First-principles data

With rVV10, we obtain for Bi$_4$TeSe$_5$ [Cm, no. 8] (remark: doubtful: the gap is so narrow that the bands may be crossed or inverted) a calculated smallest direct gap of 0.094 eV. Calculations on B1 GaN with PET-OMAD-S (machine-learned potential) yield a shear modulus (Hill average) of 154.5 GPa, a Young's modulus (Hill average) of 383.4 GPa, an elastic constant C11 of 366.1 GPa, an elastic constant C12 of 186.8 GPa, an elastic constant C44 of 222.4 GPa and a Poisson's ratio (Hill average) of 0.241. When GaN (P63mc) is measured, the shear modulus is 123 GPa (isotropic average of measured elastic constants), the Young's modulus is 323 GPa (single crystal, 298 K) and the Poisson's ratio is 0.18 (single crystal, 298 K). Calculations on NaCaBN$_2$ [I$\bar{4}$m2, no. 119] with r2SCAN (remark: doubtful) yield a hole mass (harmonic mean over directions) of 3.960 m_e. Calculations on Au2InSn2Sb [P-4m2] with OFR2 yield a density of states within about 0.4 eV of the Fermi level of 0.416 states/eV per atom. Calculations on chalcopyrite ZnSiAs$_2$ (under 2 GPa) with PBEsol yield a lowest optical phonon at the zone centre (negative if imaginary) of 69.01 cm⁻¹. With HSE06, we obtain for Ag$_2$LaPtGa [I4mm, no. 107] a density of states within about 0.2 eV of the Fermi level of 0.334 states/eV per atom. With PET-OMat-S (machine-learned potential), we obtain for ZnSe [Fm-3m] (+3% biaxial strain in the (001) plane) an energy relative to the unstrained cell of 12.36 meV/atom and a mean in-plane stress, positive in tension of 3.025 GPa. Calculations on Ti$_2$Zn$_2$C [R$\bar{3}$m, no. 166] with HSE06 yield a calculated band gap of 0.0 eV. With PBEsol, we obtain for β-Ga$_2$O$_3$ [C2/m, no. 12] (under biaxial strain of +3% in the (010) plane) (remark: without LO-TO splitting) a top optical phonon of 684 cm-1. When unstrained Ga2O3 (β, C2/m) is measured, the highest zone-centre phonon is 772 cm⁻¹ (298 K, Ag(10), highest Raman-active mode). With PBEsol, we obtain for Mg$_5$CdZn$_4$Sn$_2$ [I4/mmm, no. 139] (under biaxial strain of +0.8% in the (001) plane) a volume of 19 Å³/atom. With PBEsol, we obtain for CoSc3N [Pm-3m] a bulk modulus of 116 GPa. Calculations on RuCoPbO$_6$ [P312, no. 149] with HSEsol (remark: doubtful) yield a calculated band gap of 1.0 eV. Calculations on Hg$_3$Zn$_2$Te$_5$ [Imm2, no. 44] with Stillinger-Weber (force field) yield a bulk modulus of 46 GPa. Calculations on chalcopyrite MgSiAs$_2$ with LDA yield an energy of formation of -0.3 eV/atom. Calculations on SrCaS$_2$ [R$\bar{3}$m, no. 166] with r2SCAN (remark: without LO-TO splitting) yield a top optical phonon of 260 cm-1. With PET-OMAD-S (machine-learned potential), we obtain for InAlPAs [Pmm2, no. 25] (remark: without LO-TO splitting) a top optical phonon of 406 cm-1.